{"formula": "ordered PbZr0.5Ti0.5O3", "sg": "P4/mmm", "xc": "r2SCAN meta-GGA", "remark": "doubtful", "mean electron effective mass [electron masses]": 0.82}
{"formula": "CSi2O6", "sg": "C2", "xc": "LAK", "mean electron effective mass [electron masses]": 0.50}
{"formula": "Cd4SbB3O10", "sg": "Cm", "xc": "DFT (PBE)", "mean electron effective mass [electron masses]": 0.90}
{"formula": "Ba3ZrTi2O9", "sg": "Pmm2", "case": "biaxial ε_∥ = +1.2%, (001) plane", "xc": "DFT-LDA", "mean electron effective mass [electron masses]": 0.69}
{"formula": "ordered Ge0.75Si0.25O2", "sg": "C2", "case": "biaxial ε_∥ = +2%, (001) plane", "xc": "DFT (PBEsol)", "mean electron effective mass [electron masses]": 0.52}
{"formula": "BiSbTa2O4S4", "case": "two-dimensional crystal", "xc": "DFT (PBEsol)", "mean electron effective mass [electron masses]": 0.51}
{"formula": "ordered MgSi0.75Ge0.25N2", "sg": "P1", "xc": "r2SCAN meta-GGA", "mean electron effective mass [electron masses]": 0.34}
{"formula": "SnSi5", "sg": "P3m1", "xc": "r2SCAN meta-GGA", "remark": "doubtful: the gap is so narrow that the bands may be inverted", "mean electron effective mass [electron masses]": 0.28}
{"formula": "In2B3N5", "sg": "Fmm2", "case": "1 GPa", "xc": "vdW-DF-cx", "mean electron effective mass [electron masses]": 0.47}
{"formula": "PbZnSSe", "sg": "Pmm2", "xc": "DFT-LDA", "remark": "doubtful: the gap is so narrow that the bands may be inverted", "mean electron effective mass [electron masses]": 0.32}
{"formula": "LaYLu2O6", "sg": "Pm", "case": "+2% [100] uniaxial strain, lateral dimensions fixed", "xc": "revPBE", "mean electron effective mass [electron masses]": 0.60}
{"formula": "anatase TiO2", "sg": "I41/amd", "case": "+2.4% biaxial strain in the (001) plane", "xc": "DFT (PBE)", "mean electron effective mass [electron masses]": 0.60, "expt.": "unstrained TiO2 (anatase, I41/amd): electron mass = 1 m_e (smallest effective mass, slightly oxygen-deficient)"}
{"formula": "Pb2ZrSnO6", "sg": "R3m", "case": "biaxial ε_∥ = -1.6%, (0001) plane", "xc": "DFT (PBE)", "mean electron effective mass [electron masses]": 0.34}
{"formula": "BaTaSbO6", "sg": "F-43m", "case": "constrained to the SrTaSbO6 lattice", "xc": "DFT (PBE)", "mean electron effective mass [electron masses]": 0.37}
{"formula": "GaY2BN4", "sg": "Pm", "xc": "r2SCAN meta-GGA", "mean electron effective mass [electron masses]": 0.92}
{"formula": "W2S3Se", "sg": "P3m1", "case": "+3% uniaxial strain along [11-20]", "xc": "GLLB-SC", "mean electron effective mass [electron masses]": 0.43}
{"formula": "ordered Ga0.75Al0.25P0.875As0.125", "sg": "P3m1", "case": "biaxial ε_∥ = +0.75%, (0001) plane", "xc": "WC", "mean electron effective mass [electron masses]": 0.18}
{"formula": "ZrSi5N8", "sg": "Pm", "xc": "DFT (PBE)", "mean electron effective mass [electron masses]": 1.15}
{"formula": "rock-salt AgCl", "case": "biaxial ε_∥ = +2.4%, (111) plane", "xc": "PBE+D3(BJ)", "mean electron effective mass [electron masses]": 0.27, "expt.": "unstrained AgCl (Fm-3m): electron mass = 0.302 m_e"}
{"formula": "Al3Sb2As", "sg": "P3m1", "xc": "DFT (PBEsol)", "remark": "doubtful: the gap is so narrow that the bands may be inverted", "mean electron effective mass [electron masses]": 0.07}
{"formula": "Cd2TeSe", "sg": "Cm", "case": "+1.5% uniaxial strain along [010]", "xc": "DFT (PBE)", "mean electron effective mass [electron masses]": 0.05}
{"formula": "ordered Mg0.2Zn0.8Se0.6Te0.4", "sg": "R3m", "xc": "DFT (PBEsol)", "mean electron effective mass [electron masses]": 0.11}
{"formula": "ordered In0.5Ga0.25Al0.25As", "sg": "Pmm2", "case": "biaxial ε_∥ = -2.4%, (100) plane", "xc": "DFT (PBE)", "mean electron effective mass [electron masses]": 0.05}
{"formula": "GeSi5N8", "sg": "Pm", "case": "+1.5% biaxial strain in the (001) plane", "xc": "GLLB-SC", "mean electron effective mass [electron masses]": 0.42}
{"formula": "cubic perovskite PbSnO3", "sg": "Pm-3m", "xc": "rev-vdW-DF2", "mean electron effective mass [electron masses]": 0.20}
{"formula": "LiBeAs", "sg": "P4/nmm", "case": "uniaxial [100] strain of +1%", "xc": "DFT (PBE)", "mean electron effective mass [electron masses]": 0.31}
{"formula": "ordered W0.5Mo0.5Te2", "case": "two-dimensional crystal, isotropic in-plane strain of +2.4%", "xc": "PBE+rVV10L", "mean electron effective mass [electron masses]": 0.36}
{"formula": "YFeO3", "sg": "R-3", "xc": "PBE+U", "remark": "doubtful", "mean electron effective mass [electron masses]": 3.75}
{"formula": "ordered SnHf0.5Ti0.5O3", "sg": "Amm2", "case": "+2.4% [001] uniaxial strain, lateral dimensions fixed", "xc": "DFT (PBEsol)", "mean electron effective mass [electron masses]": 1.01}
{"formula": "YAlO3", "sg": "R32", "case": "-1% uniaxial strain along [0001]", "xc": "DFT (PBE)", "mean electron effective mass [electron masses]": 0.51}
{"formula": "Cu2AlGaO4", "sg": "Imm2", "case": "+0.5% biaxial strain in the (001) plane", "xc": "r²SCAN+D4", "mean electron effective mass [electron masses]": 0.56}
{"formula": "Zr3Si5C8", "sg": "P3m1", "case": "+2% [0001] uniaxial strain, lateral dimensions fixed", "xc": "RPBE", "mean electron effective mass [electron masses]": 0.86}